First-principles data

TPSS run on HgSO4 (mercury(II) sulfate) (space group #31) finished: calculated band gap = 1.64 eV; vs experimental value: band gap = 4.13 eV (298 K, UV-Vis-NIR transmittance)
DFT-LDA run on rhombohedral potassium metaniobate, started as R3m finished: calculated band gap = 2.30 eV